Computed values

## Ni$_{5}$CuO$_{8}$ (space group R$\bar{3}$m)
PBE+U results
volume: 10.1 Å³/atom

## TaKO$_{3}$ (space group Pnma)
PBEsol results
hole mass (harmonic mean over directions): 1.533 m_e

## CaSe (space group Fm-3m), on the lattice of PbSe
r2SCAN results
remark: without LO-TO splitting
highest zone-center phonon: 136 cm-1
measured: unstrained CaSe (Fm-3m): highest zone-centre phonon = 168 cm⁻¹ (single crystal, infrared reflection)

## Cd₄SSeTe₂ (space group Pm, No. 6), at 4 GPa
HSE06 results
computed band gap: 1.11 eV